Computed values

r2SCAN gives KTaO3 (Pm-3m, no. 221) (+2.4% [001] uniaxial strain) a softest optical mode frequency at q = 0 (negative if unstable) of -215.0 1/cm, an orientationally averaged electronic relative permittivity εr,∞ of 4.942, a long-wavelength refractive index n∞ averaged over polarisation directions of 2.223 and a double refraction (ne − no) of 0.018. Experimentally, unstrained KTaO3 (Pm-3m) has an electronic permittivity of 4.3 (single crystal, infrared reflectivity). Experimentally, unstrained KTaO3 (cubic, Pm-3m) has a refractive index of 2.24 (single crystal, at 623 nm).
LDA predicts that RbKZnO2 (I4mm, no. 107) has a calculated minimum direct band gap of 1.904 eV.
r2SCAN predicts that BeZnTe2 (P-4m2) (+1.6% uniaxial strain along [110], other dimensions held) has a strain energy of 1.450 meV/atom and a uniaxial stress (tension positive) of 1.320 GPa.
PBEsol predicts that Ti3ReCo2 (P4/mmm, no. 123) has an average volume per atom of 13.4 Å3/atom.
r2SCAN gives YAl3O6 (R-3, no. 148) a ΔEf of -3.25 eV/atom.
optB88-vdW gives K2AuCl4 (P4/mmm, no. 123) a stiffness matrix element C44 of 8.91 GPa, a maximum phonon frequency at Γ (simulation cell) of 263.3 1/cm, a ν (Hill average) of 0.262, a polycrystalline longitudinal elastic wave velocity vl of 2.934 km s⁻¹, a polycrystalline shear wave velocity of 1.667 km s⁻¹ and a ΘD (elastic) of 180.1 K.
PET-MAD-S 1.6 (machine-learned potential) gives BeCdZn2S4 (Cm, no. 8) a bulk modulus B0 of 74 GPa.
HSE06 predicts that Ag2Bi2SeSF4 (Amm2, no. 38) has an average distance d_avg from Se to the 2 nearest atoms of 2.459 Å.
PET-OMAD-S (machine-learned potential) predicts that Y3AlN (Pm-3m, no. 221) ((111) biaxial strain, ε = +0.8%) has an average volume per atom of 21.4 Å3/atom.
rVV10 predicts that ordered InTe0.5Se0.5 (P-6m2, no. 187) has an average volume per atom of 33.7 Å3/atom.
HSE06 predicts that ScInAlGaN4 (Cm) has a crystal density of 6.193 g/cm3, an average nearest-neighbor distance ⟨dNN⟩ of 2.092 Å, a unit cell dimension a of 10.17 Å, a length of lattice vector b of 3.074 Å, a lattice parameter c of 5.429 Å and a cell angle beta (conventional cell) of 99.20 °.
HSE06 predicts that Zn3Ga3Si2TaO14 (P321, no. 150) has a calculated minimum direct band gap of 4.726 eV.